DFT-r2SCAN predicts that M-yttrium orthotantalate has a rigidity modulus of 77 GPa and an elastic modulus (E) of 200 GPa. Experimentally, YTaO4 (P2/c) has a Young's modulus of 182 GPa (film, nanoindentation). DFT-r2SCAN predicts that rhodium monogermanide (RhGe) (P2_1/c, monoclinic) has a rigidity modulus of 81 GPa and an elastic modulus (E) of 209 GPa. r2SCAN+rVV10 predicts that Al2In12MnMgLiAs16 (Fmm2, orthorhombic) has a rigidity modulus of 27 GPa and an elastic modulus (E) of 70 GPa. r2SCAN+rVV10 predicts that MgSc7In8Te16 (C2/m) has a rigidity modulus of 25 GPa and an elastic modulus (E) of 62 GPa. r2SCAN+rVV10 gives BaRhIn (P21/c) a rigidity modulus of 13 GPa and an elastic modulus (E) of 35 GPa. r2SCAN+rVV10 gives Li4Sn (P213) a rigidity modulus of 19 GPa and an elastic modulus (E) of 45 GPa. DFT-r2SCAN gives Mg5Ag4Ca5F24 (P2_1/c, monoclinic) a rigidity modulus of 39 GPa and an elastic modulus (E) of 101 GPa. r2SCAN+rVV10 gives h-gallium monotelluride a rigidity modulus of 17 GPa and an elastic modulus (E) of 42 GPa. DFT-r2SCAN gives PdBa (P6_3/mmc, hexagonal) a rigidity modulus of 15 GPa and an elastic modulus (E) of 39 GPa. DFT-r2SCAN predicts that Al2Zn4AgLiO8 (P2_1, monoclinic) has a rigidity modulus of 44 GPa and an elastic modulus (E) of 118 GPa. DFT-r2SCAN predicts that Ba9Sc2Hf6O23F2 (I4/mmm) has a rigidity modulus of 80 GPa and an elastic modulus (E) of 202 GPa. DFT-r2SCAN gives K5V2O6(O2)3 (P1) a rigidity modulus of 12 GPa and an elastic modulus (E) of 32 GPa. DFT-r2SCAN predicts that FeNiB (C2) has a rigidity modulus of 119 GPa and an elastic modulus (E) of 306 GPa. DFT-r2SCAN gives AlGa2Ni3 (P-6m2, hexagonal) a rigidity modulus of 85 GPa and an elastic modulus (E) of 213 GPa. r2SCAN+rVV10 gives Be2InAsTe2 (Cc) a rigidity modulus of 36 GPa and an elastic modulus (E) of 90 GPa. r2SCAN+U+rVV10 gives TcWV6Cu4O24 (P2_1/c, monoclinic) a rigidity modulus of 62 GPa and an elastic modulus (E) of 162 GPa. DFT-r2SCAN gives SnNi2Co2Mn2Ge (Amm2, orthorhombic) a rigidity modulus of 75 GPa and an elastic modulus (E) of 194 GPa. DFT-r2SCAN predicts that CaSi2O5 (P-1, triclinic) has a rigidity modulus of 83 GPa and an elastic modulus (E) of 208 GPa. DFT-r2SCAN gives BiSn2Pt2NiZr2Lu (C222_1, orthorhombic) a rigidity modulus of 64 GPa and an elastic modulus (E) of 164 GPa. r2SCAN+U predicts that WMg2O6 (C2/c, monoclinic) has a rigidity modulus of 48 GPa and an elastic modulus (E) of 126 GPa. DFT-r2SCAN gives Cs2Hg3C22 (P2/m) a rigidity modulus of 60 GPa and an elastic modulus (E) of 147 GPa. DFT-r2SCAN predicts that Al4Hg (P2_1/m, monoclinic) has a rigidity modulus of 16 GPa and an elastic modulus (E) of 43 GPa. r2SCAN+rVV10 predicts that barium orthothiosilicate (Ba2SiS4) (P2_1/m, monoclinic) has a rigidity modulus of 20 GPa and an elastic modulus (E) of 50 GPa. DFT-r2SCAN gives Hf5Sc5C2N8 (Cmmm, orthorhombic) a rigidity modulus of 190 GPa and an elastic modulus (E) of 452 GPa.